Compound; Symmetry; Case; experiment; Functional; Remark; Result
ReSSe; P-1; 2D slab, 2-layer-thick film; -; HSE06@PBE; -; IP 5.54 eV
ordered Sn0.5Si0.5O2; P-421m; neutral missing Si atom (V_Si), calculated in a cell of 24 atoms; -; GGA-PBEsol; -; "total spin magnetic moment of the cell 4 μ_B; maximum spin magnetic moment on a single atom 0.511 μ_B"
InGa3Se4; P3m1; -; -; LDA; -; "calculated largest energy gap near the Fermi level 0.406 eV; calculated electronic gap between occupied and empty levels 0.406 eV"
In2Ga2AlN5; R3m; neutral Ga vacancy (site 2 of 2), 40-atom cell; -; LDA; doubtful; "total spin magnetic moment of the cell 0.123 μ_B; maximum spin magnetic moment on a single atom 0.008 μ_B"
B1 sodium fluoride; -; -; volume 12.49 Å³/atom (341 K, diffraction); GGA-PBE; -; average volume per atom 12.9 Å³ per atom
magnesium aluminum boride (MgAlB4); Immm; neutral missing Mg atom (V_Mg), calculated in a cell of 24 atoms; -; r²SCAN; -; DOS within ~0.4 eV of EF 0.187 states/eV per atom
PtPdGeSi; Pmc21; -; -; MACE-MPA-0 (machine-learned potential); -; average volume per atom 15.8 Å³ per atom
ordered Hf0.4Zr0.6N; R-3m; O on the N site (O_N) (site 3 of 3), 20% O substitution; -; PW91; -; DOS within ~0.4 eV of EF 0.334 states/eV per atom
intermetallic TaMoCo3Ni3; Amm2; vanadium on the Ta site, 1 of 4 replaced; -; GGA-PBEsol; -; "a-axis lattice constant 4.079 Å; b lattice parameter 5.059 Å; unit-cell edge length c 8.767 Å; average distance from the dopant site to its 12 nearest neighbors 2.498 Å; atomic volume change ΔΩ/Ω0 -1.143 %"
chalcopyrite CuInS2; I-42d; (110) surface, 7.8 Å film; -; LDA; doubtful: it includes the strain energy of another functional's geometry; surface energy γ 0.61 J/m2
wurtzite indium mononitride; P63mc; (10-10) surface, slab thickness = 12.4 Å; InN (P63mc): electron affinity 5.8 eV (approximate); GGA-PBE; -; electron affinity (EA) 4.91 eV
InGaPAs; R3m; (11-20) surface, slab thickness = 12.4 Å; -; PBE+D3(BJ); -; calculated VBM–CBM gap 0.94 eV
scandium indium aluminum nitride (ScInAlN3); P3m1; -; -; SevenNet-0+D3(BJ) (machine-learned potential); -; lowest zone-center optical phonon frequency (negative if imaginary) 129.6 1/cm
ordered In0.25Ga0.75As; Cm; (010) surface, slab thickness = 6.1 Å; -; GGA-PBEsol; -; "average distance from each atom to its closest neighbor 2.471 Å; film thickness (nucleus to nucleus) 4.695 Å; shortest interatomic contact 2.423 Å"
hafnium(IV) oxide; -; (001)-oriented slab, ~8 Å thick, outermost Hf replaced by W; -; GGA-PBEsol; -; electron affinity (EA) 3.59 eV
H3OCl; -; S on the O site (S_O) in a sheet, 1 of 4 replaced; -; HSE; doubtful; IP 8.71 eV
ordered SnS1.25Se0.75; P3m1; neutral antisite Se on the Sn sublattice (Se_Sn) (site 2 of 4), calculated in a cell of 36 atoms; -; PBE+D3(BJ); -; "mean outward relaxation of the nearest neighbours around the defect -0.024 Å; maximum atomic displacement in the host lattice 0.074 Å"
Al3GaSb4; P-43m; -; -; PET-OMat-S (machine-learned potential); -; "polycrystalline shear modulus in the Voigt-Reuss-Hill approximation 28.99 GPa; Young's modulus (Voigt–Reuss–Hill average) 72.56 GPa; mixing energy relative to GaSb and AlSb in the F-43m structure 1.684 meV atom⁻¹; Poisson's ratio (Voigt–Reuss–Hill average) 0.252; empirical Vickers hardness estimate 4.378 GPa; vL (polycrystal) 4.463 km s⁻¹"
lanthanum yttriate; P21/m; (010) surface, slab thickness = 5.6 Å; -; PBE0@PBE; -; calculated VBM–CBM gap 4.60 eV
LaYTaNbO8; C2; -; -; HSE06@PBE; -; calculated VBM–CBM gap 5.66 eV
aluminium antimonide; F-43m; (110) surface, slab thickness = 15.2 Å; electron affinity 3.6 eV (single crystal, (110) face, 300 K); LAK; -; electron affinity (EA) 4.09 eV
Na2CdS2; Ibam; -; -; PBEsol+D3(BJ); doubtful: it includes the strain energy of another functional's geometry; formation energy per atom -0.97 eV per atom
HfPtSi2; Pmn21; (100) surface, 6.2 Å film; -; GGA-PBE; -; DOS within ~0.2 eV of EF 0.442 states/eV per atom
gold gallium oxide (AuGaO3); Cc; (010) surface, slab thickness = 12.5 Å; -; PBE+D3(BJ); -; IP 6.35 eV
calcium thallium scandium nitride (CaTlScN2); R3m; (11-20) surface, slab thickness = 6.8 Å; -; HSEsol; -; calculated minimum direct energy gap 2.101 eV
BaSrO4; Pmn21; (100) surface, 10.1 Å film; -; PBE+D3(BJ); -; electron affinity (EA) 1.00 eV
beta-trisilicon tetranitride; P63/m; (0001) surface, slab thickness = 5.8 Å; Si3N4 (phase not stated): mean surface energy 1.8 J/m² (powder, clean, not oxidised); PW91; doubtful: it includes the strain energy of another functional's geometry; surface energy γ 2.60 J/m2
K4Na2Al2As3P; Cm; -; -; GGA-PBE; -; bulk modulus B 22 GPa
hawleyite (cadmium monosulfide); -; (110) surface, slab thickness = 10.4 Å; -; PBE+D3; doubtful: it includes the strain energy of another functional's geometry; surface energy γ 0.57 J/m2
HgZn5S3Se3; P3m1; -; -; HSE; -; "calculated largest energy gap near the Fermi level 1.932 eV; calculated electronic gap between occupied and empty levels 1.932 eV"
GaB5Sb5As; Cm; -; -; MACE-MPA-0 (machine-learned potential); -; "polycrystalline shear modulus in the Voigt-Reuss-Hill approximation 41.47 GPa; Young's modulus (Voigt–Reuss–Hill average) 109.1 GPa; highest zone-center phonon frequency of the computed cell 466.6 1/cm; mixing energy relative to GaB5As6 and GaB5Sb6 in the Cm structure 20.81 meV atom⁻¹; Poisson's ratio (Voigt–Reuss–Hill average) 0.316; empirical Vickers hardness estimate 6.263 GPa"
intermetallic Ir7Pt; P-1; Ga on the Pt site (Ga_Pt), 1 of 4 replaced; -; GGA-PBE; -; DOS within ~0.4 eV of EF 1.019 states/eV per atom